DFT results

formula & space group & case & method & remark & result & measured \\
\hline
LaCoSi3 & I4mm & - & r2SCAN meta-GGA & - & blueshift of the highest-frequency Raman-active mode under 1% linear compression 16.8 cm⁻¹ & - \\
cubic Ga8BiAs7 & F-43m & - & r2SCAN meta-GGA & - & r2SCAN phonon thermal conductivity in the a direction at 300 K from Boltzmann transport theory 18.49 W m-1 K-1; b-axis κ_l at T = 300 K obtained by solving the BTE with the r²SCAN functional 18.49 W m-1 K-1; phonon thermal conductivity along the c axis at 300 K from r2SCAN Boltzmann transport calculations 18.49 W m-1 K-1; phonon mean-free-path at a normalised accumulated thermal conductivity of 0.5 at 300 K (Peierls–Boltzmann equation, r²SCAN) 113.7 nm; direction-averaged phonon thermal conductivity of the isotopically pure crystal at 300 K from the Boltzmann transport equation with r2SCAN 18.73 W m-1 K-1; Γ_4ph/Γ_total of heat-carrying phonons at 300 K (r2SCAN, BTE) 9.0 % & - \\
Cd3ZnTe4 & I-42m & - & r2SCAN+rVV10 with the gap of HSE06, with independent particles & - & largest principal value of the long-wavelength refractive index n_∞ 2.70; WDD single-effective-oscillator energy E_o 4.4 eV & - \\
MgZn2Se3 & Cc & - & Boltzmann equation in r2SCAN+rVV10 & - & anisotropy factor κ_lat(max)/κ_lat(min) at T = 300 K from the BTE with the r2SCAN meta-GGA 1.14; minimum over directions of the lattice thermal conductivity κ_l at 300 K from r2SCAN Boltzmann transport 10.80 W m-1 K-1; average frequency-normalised phonon linewidth at 300 K (Boltzmann transport, r2SCAN) 0.91 %; r2SCAN BTE lattice thermal conductivity at 300 K, averaged over x, y and z 11.48 W m-1 K-1 & MgZn2Se3 (alloy, P63mc): thermal conductivity 2.287 W/(m K) (295 K, photopyroelectric calorimetry) \\
tetragonal Ba5Bi3O & I4/mcm & - & HSE06 hybrid DFT & - & computed minimum direct band gap 0.44 eV; ρ 6.28 g cm⁻³; decomposition energy (negative if stable) 6 meV per atom & - \\
hexagonal SrIn12O19 & P63/mmc & - & G0W0 from r2SCAN & - & computed difference between the direct and fundamental G0W0 band gaps without excitonic effects 0.07 eV & - \\
orthorhombic CaNdAl3O7 & Cmm2 & - & HSE06 hybrid DFT & 4f levels left out & computed minimum direct band gap 6.18 eV & - \\
Sr(NO3)2 & Pa-3 & - & r2SCAN meta-GGA & - & compression modulus 37 GPa & bulk modulus 33.66 GPa (293 K, from ultrasonic elastic constants) \\
Pd4In3 & R-3 & - & r2SCAN meta-GGA & - & G 20 GPa; Young's modulus 58 GPa & - \\
diopside (CaMgSi2O6) & C2/c & - & r2SCAN, of the electrons alone, at long wavelengths & - & n_max − n_min 0.037; refr. index 1.689 & size of the birefringence 0.029 (diopside, at 589 nm), refractive index 1.67 (diopside, at 589 nm, single value) \\
cadmium thiogallate (CdGa2S4) & - & - & r2SCAN meta-GGA & - & ρ 3.95 g cm⁻³; decomposition energy (negative if stable) -30 meV per atom; atomization energy per atom 3.50 eV atom⁻¹ & density 4.03 g/cm³ (defect chalcopyrite) \\
In2SbP & I-42d & - & HSE06+D3 & - & highest Γ-point phonon frequency without LO–TO splitting (HSE06) 334 cm⁻¹; relative contribution of the most intense peak to the total infrared intensity at the HSE06 level 36 %; integrated molar absorption coefficient of the strongest IR line at the HSE06 level 429 km/mol per formula unit; total IR intensity per unit volume (HSE06) 10.53 km/mol per Å³; strongest IR-active phonon frequency from the HSE06 hybrid functional 306 cm⁻¹ & - \\
hexagonal UIr3B2(30-31) surface & P6/mmm & - & r2SCAN meta-GGA & - & surface energy γ 2.15 J/m² & - \\
orthorhombic Na2Ga2GeS6 & Fdd2 & - & strained cells' stresses (r2SCAN+rVV10) & - & longitudinal elastic constant supplied to AMSET 46 GPa & - \\
chalcopyrite ZnSnAs2 & - & temperature: 300 & r2SCAN meta-GGA & - & lattice thermal conductivity along the most conductive direction at 300 K (BTE, r2SCAN) 18.06 W m-1 K-1; direction-averaged phonon thermal conductivity of the isotopically pure crystal at 300 K from the Boltzmann transport equation with r2SCAN 17.76 W m-1 K-1; Γ_4ph/Γ_total of heat-carrying phonons at 300 K (r2SCAN, BTE) 10.5 %; phonon mean-free-path at a normalised accumulated thermal conductivity of 0.5 at 300 K (Peierls–Boltzmann equation, r²SCAN) 238.2 nm; r2SCAN phonon thermal conductivity in the a direction at 300 K from Boltzmann transport theory 16.96 W m-1 K-1; b-axis κ_l at T = 300 K obtained by solving the BTE with the r²SCAN functional 16.96 W m-1 K-1 & thermal conductivity 7.4 W/(m K) (298 K) \\
NaZn3Ga2 & P6/mmm & - & r2SCAN meta-GGA & - & ρ 5.53 g cm⁻³; decomposition energy (negative if stable) 125 meV per atom; atomization energy per atom 1.88 eV atom⁻¹; total DOS at the Fermi energy 0.32 per eV per atom & - \\
tetragonal CuHg2BS4 & I-42m & - & r2SCANh & - & volume 19.4 Å³/atom & - \\
CuMo2O7 & P2/c & - & HSE06, on the structure from r2SCAN+U & - & ε_inf 3.61 & - \\
PrY3S6 & P21/m & - & HSE06, without spin-orbit coupling & 4f levels left out & computed absorber energy bandgap (E_g) in the photodiode 1.81 eV & - \\
monoclinic ordered CdGeAs1.5P0.5(100) surface & C2 & - & r2SCAN meta-GGA & - & surface energy γ 0.69 J/m² & - \\
tetragonal CrPd2Cu(100) surface & P4/mmm & - & r2SCAN meta-GGA & - & surface energy γ 1.71 J/m² & - \\
Cd5Te4S & P3m1 & - & r2SCAN meta-GGA & - & optical dielectric constant calculated with r2SCAN 7.09 & - \\
monoclinic SiTe2 & C2/c & - & r2SCAN+rVV10 & - & computed bandgap energy 0.95 eV & - \\
tetragonal ZnZr8N4 & I4/m & - & r2SCAN meta-GGA & - & heat of formation -1.25 eV atom⁻¹ & - \\
La3ScIn4 & P4/mmm & - & r2SCAN meta-GGA & - & heat of formation -0.60 eV atom⁻¹ & - \\
CdGaSbS & R3m & - & HSE06 hybrid DFT & - & computed minimum direct band gap 0.86 eV; bandgap calculated with spin–orbit coupling (SOC) 0.64 eV; ρ 5.11 g cm⁻³; decomposition energy (negative if stable) 13 meV per atom & - \\
tetragonal Ga4GeSb2Se & I-42m & - & G0W0 from r2SCAN (with r2SCAN's spin-orbit coupling added) & - & computed E_g^dir (G0W0+SOC) 0.43 eV; smallest vertical gap minus band gap by single-shot GW including spin-orbit effects 0.00 eV & - \\
cubic MgPt3Ga3 & Ia-3d & - & r2SCAN meta-GGA & - & ρ 12.13 g cm⁻³; decomposition energy (negative if stable) 14 meV per atom; atomization energy per atom 4.62 eV atom⁻¹; total DOS at the Fermi energy 0.19 per eV per atom & - \\
rhombohedral Zn3ScAlO6 & R3m & - & first-order quasi-harmonic phonons in HSE06 (with r2SCAN's k-mesh correction) & - & proportion of the positive thermal expansion contribution cancelled by negative-Grüneisen phonons at 300 K in HSE06 8 % & - \\
tetragonal Al2GeSe & I-42d & - & Boltzmann equation in r2SCAN & - & off-diagonal share of the lattice thermal conductivity at 300 K from r2SCAN Boltzmann transport 1.13 %; anisotropy factor κ_lat(max)/κ_lat(min) at T = 300 K from the BTE with the r2SCAN meta-GGA 1.05; minimum over directions of the lattice thermal conductivity κ_l at 300 K from r2SCAN Boltzmann transport 21.65 W m-1 K-1; average frequency-normalised phonon linewidth at 300 K (Boltzmann transport, r2SCAN) 0.76 %; directionally averaged lattice contribution to the thermal conductivity at 300 K (DFT, r2SCAN) 22.43 W m-1 K-1 & - \\
B20 RuSi & - & - & r2SCAN, harmonic & - & lowest zone-center optical phonon frequency from r2SCAN (imaginary modes shown as negative) 166 cm⁻¹; r2SCAN maximum zone-center phonon frequency without the nonanalytic correction 446 cm⁻¹; lowest phonon frequency at cell-doubling wave vectors from r2SCAN (negative values denote imaginary modes) 119 cm⁻¹; ω_max (r2SCAN) 480 cm⁻¹; ⟨ω_ph⟩ (r2SCAN) 271 cm⁻¹; ω_upper/ω_lower of the lowest phonon gap (r2SCAN, 1 if none) 1.04 & - \\
KLiTe & P4/nmm & - & HSE06 hybrid DFT & - & computed minimum direct band gap 3.28 eV & - \\